Calculated properties

crystal; space group; case; functional; remark; computed direct band gap [eV]; measured
ordered Al0.5Ga0.5N; Pca2_1; (100) surface, 8.2 Å film; HSE06@PBE; -; 3.345; -
AlN; -; (10-10) surface, 13.5 Å film; PBE+D3(BJ); -; 2.834; bulk AlN (wurtzite, P63mc): band gap 6.23 eV (direct)
CdO; -; (10-10) film, about 12 Å thick, with Mg for the outermost Cd; vdW-DF-C09; -; 0.602; -
Cd2Hg2SeTe3; R3m; (11-20) surface, 9.3 Å film; r2SCAN; -; 1.247; -
ScSbSTe2; R3m; sheet, 1 layer; PBEsol; -; 0.672; -
TiGeO4; Pmn2_1; (100) surface, 7.3 Å film; HSEsol; -; 3.329; -
θ-Al2O3; -; -; HSE06@PBE; -; 6.571; Al2O3 (α, R-3c): band gap 8.7 eV (single crystal)
Si; -; (001) surface, 5.4 Å film, hydrogen-capped; HSE06@PBE; -; 2.737; bulk Si (Fd-3m): smallest direct gap 3.4 eV (300 K)
beta-GaS; P6_3/mmc; sheet, 4 layers; HSE06@PBE; -; 2.753; bulk GaS (P63/mmc): smallest direct gap 2.92 eV (modulated reflectance at room temperature)
GeO2; -; (0001) film, about 10 Å thick, with Se for the outermost O; PBE; doubtful: the gap is so narrow that the bands may be crossed or inverted; 0.155; -
LaBiOSe2; P4/nmm; (100) surface, 8.2 Å film; PBEsol; -; 0.728; -
ZnPTe3; C2/m; -; GLLB-SC; -; 0.820; -
wurtzite AlSb; P6_3mc; (11-20) surface, 10.9 Å film; LDA; -; 1.353; AlSb (F-43m): smallest direct gap 2.22 eV (single crystal, 300 K, p-type, electroreflectance)
1T-SnS2; -; -; PBEsol+D3(BJ); -; 1.641; smallest direct gap 2.88 eV (CdI2 type, single crystal, forbidden direct transitions, optical absorption)
CdHgSeTe; P3m1; (11-20) surface, 6.8 Å film; HSEsol; -; 2.015; -
Mg2AsI; P3m1; -; HSE06@PBE; -; 2.418; -
ordered Ge0.5Si0.5O2; Cmmm; (010) surface, 6.2 Å film; PBE+D3; -; 2.320; -
Li2SnF6; P-31m; -; HSE06; -; 7.778; -
bulk Janus 3R-MoSSe; -; sheet, 1 layer; r2SCAN+rVV10; -; 1.787; -
BeF2; P6_222; (10-11) surface, 6.6 Å film; HSE06; -; 9.021; -
Pb4SnSe4Te; R3m; (11-20) surface, 8.7 Å film; PBE; -; 0.831; bulk Pb4SnSe4Te (alloy, Fm-3m): band gap 0.14 eV (300 K, handbook value)
YCuTe2; P3m1; (11-20) surface, 8.6 Å film; GLLB-SC; -; 2.371; -
GeSiN2O; P2_1; -; HSE06@PBE; -; 5.155; -
Bi2Te2S; R-3m; sheet, 1 layer; PBEsol+D3(BJ); -; 1.277; bulk Bi2Te2S (R-3m): band gap 0.22 eV (polycrystal, from the Seebeck coefficient against temperature)
SiO2; I-4; (110) surface, 6.2 Å film; LDA; -; 3.496; bulk SiO2 (P42/mnm): optical gap 8.75 eV (single crystal, 290 K, optical absorption threshold)
half-Heusler ZrCoBi; -; (110) surface, 10.9 Å film; PBE; doubtful: the gap is so narrow that the bands may be crossed or inverted; 0.157; -
ordered AlP0.4As0.6; Cm; (010) surface, 7.9 Å film; HSE03; -; 1.968; -
ordered In0.25Ga0.75As0.75Sb0.25; Cm; (010) surface, 10.4 Å film; HSE06+D3(BJ)-ATM; -; 1.366; -
Sb4SeTe5; C2/m; -; PBE; doubtful: the gap is so narrow that the bands may be crossed or inverted; 0.112; -
ordered Hf0.5Zr0.5NCl; R3m; sheet, 1 layer; r2SCAN+rVV10; -; 2.622; -
rock-salt YN; Fm-3m; -; SCAN; -; 1.022; smallest direct gap 1.45 eV (powder, optical absorption edge)
MoSeTe; P6_3mc; -; LDA; -; 1.237; -